Calculated properties

[PBEsol+D3(BJ)] zinc-blende aluminum nitride, -1% axial strain in the [111] direction: computed minimum direct energy gap = 4.155 eV; vs lab value: AlN (F-43m): smallest direct gap = 5.93 eV (film, spectroscopic ellipsometry)
[HSE06] In3Al4P4As3 (R3m): computed minimum direct energy gap = 1.701 eV
[HSE06] AgGeHgNaSSe3 (P1, #1), +2% isotropic strain within the (010) plane: computed minimum direct energy gap = 1.251 eV, total energy per atom referenced to zero strain = 2.700 meV atom⁻¹, mean biaxial stress (tension positive) = 0.806 GPa
[HSE06] Ge3Si4 (R3m, #160): computed minimum direct energy gap = 1.543 eV
[r2SCAN50] AlIrLiTa (F-43m, #216): computed minimum direct energy gap = 4.194 eV
[HSE06] GeBi2Te4 (R-3m), -1.5% uniaxial strain along [0001]: computed minimum direct energy gap = 0.946 eV; vs lab value: unstrained GeBi2Te4 (R-3m): band gap = 0.18 eV
[HSEsol] Al5P4Sb (R3m), +0.5% biaxial strain in the (0001) plane: computed minimum direct energy gap = 1.333 eV
[r2SCAN] CsSeTeY (R3m, #160): computed minimum direct energy gap = 2.303 eV
[PBEsol0] ZnGa2Se2 (R-3m): computed minimum direct energy gap = 2.129 eV
[HSE06] strontium nickelate (P6_3mc, #186): computed minimum direct energy gap = 3.377 eV
[sX-LDA] Ba2GaO3Cl (P4/nmm), on the lattice of Ba2InO3Cl: computed minimum direct energy gap = 2.871 eV
[ωB97X] Ag2Rb2SeTe (P-6m2, #187), -3% (10-10) biaxial strain, out-of-plane dimension fixed: computed minimum direct energy gap = 4.815 eV